{"formula": "Rb2HgNiCl6", "sg": "P-3m1", "xc": "r²SCAN+rVV10", "largest atomic magnetic moment [Bohr magnetons]": 1.60, "net magnetization [T]": 0.00, "FM stabilisation energy against the most favourable competing order [meV per magnetic atom]": -4}
{"formula": "lithium vanadyl silicate", "sg": "P4/nmm", "xc": "GGA-PBE", "largest atomic magnetic moment [Bohr magnetons]": 0.66, "net magnetization [T]": 0.00, "FM stabilisation energy against the most favourable competing order [meV per magnetic atom]": -2, "lab value": "ordered moment 0.55 μB (powder, for V, 1.5 K, polarised neutron diffraction)"}
{"formula": "iron aluminum fluoride FeAlF6", "sg": "Imma", "xc": "r²SCAN+U", "computed band-gap energy [eV]": 4.17}
{"formula": "strontium manganese ruthenium oxide Sr2MnRuO6", "sg": "P4/m", "xc": "r2SCAN meta-GGA", "calculated density [g/cm^3]": 6.08, "ΔE vs. competing phases [meV/atom]": 14, "cohesion energy [eV/atom]": 5.34, "N(EF) [per eV per atom]": 0.16}
{"formula": "CuAu-I-type platinum manganese", "case": "transition: Néel", "xc": "r²SCAN linear response, mean field", "mean-field Néel temperature T_N from linear-response theory [K]": 1145}
{"formula": "ruthenium beryllium silicide Ru3BeSi2", "sg": "I4/mmm", "xc": "r2SCAN meta-GGA", "average volume per atom [A^3/atom]": 11.8}
{"formula": "iron osmium silicide FeOsSi2", "sg": "P4/mmm", "xc": "r2SCAN meta-GGA", "magnetic moment [μ_B/atom]": 0.00}
{"formula": "potassium magnesium aluminum phosphide KMgAlP2", "sg": "I-4m2", "case": "element: K", "xc": "PBEsol, harmonic", "lowest Γ-point optical phonon frequency (PBEsol, negative if imaginary) [cm^-1]": 71, "PBEsol maximum zone-center phonon frequency without the nonanalytic term [cm^-1]": 412, "lowest cell-doubling zone-boundary phonon frequency from PBEsol (imaginary frequencies given as negative) [cm^-1]": 31, "largest imaginary phonon frequency from PBEsol (shown as negative, 0 if none) [cm^-1]": 0, "maximum phonon frequency (PBEsol) [cm^-1]": 429, "average phonon frequency (PBEsol) [cm^-1]": 222}
{"formula": "PZT 50/50", "sg": "R3m", "xc": "HSE06 hybrid DFT", "computed smallest direct gap [eV]": 3.86}
{"formula": "rubidium lithium molybdenum chloride Rb2LiMoCl6", "sg": "Fm-3m", "xc": "r²SCAN+U+rVV10", "average volume per atom [A^3/atom]": 24.9}
{"formula": "Rh3Te8", "sg": "R-3", "xc": "r2SCAN meta-GGA", "G [GPa]": 46.5, "modulus of elasticity [GPa]": 113}
{"formula": "tin thiohypodiphosphate", "sg": "P-1", "xc": "r²SCAN+rVV10", "average volume per atom [A^3/atom]": 24.9, "lab value": "Sn2P2S6 (P21/c): volume 22.66 Å³/atom (diffraction)"}
{"formula": "hafnium germanate", "sg": "I41/a", "case": "start: r²SCAN", "xc": "G₀W₀@r²SCAN", "lowest direct QP gap from one-shot GW starting from r2SCAN [eV]": 6.92, "difference between the direct and fundamental band gaps (G0W0 from r2SCAN) [eV]": 0.14}
{"formula": "Mn3Fe3Si2P", "sg": "P-62m", "case": "transition: Curie", "xc": "PBE force theorem, Monte Carlo", "Curie temperature from the magnetic force theorem [K]": 1008}
{"formula": "rubidium hexafluorobismuthate", "sg": "R-3", "xc": "HSE06 hybrid DFT", "computed smallest direct gap [eV]": 5.92, "calculated density [g/cm^3]": 3.08}
{"formula": "Eu4B2O9", "sg": "P-1", "xc": "r2SCAN meta-GGA", "calculated density [g/cm^3]": 6.42, "ΔE vs. competing phases [meV/atom]": 32, "cohesion energy [eV/atom]": 6.14}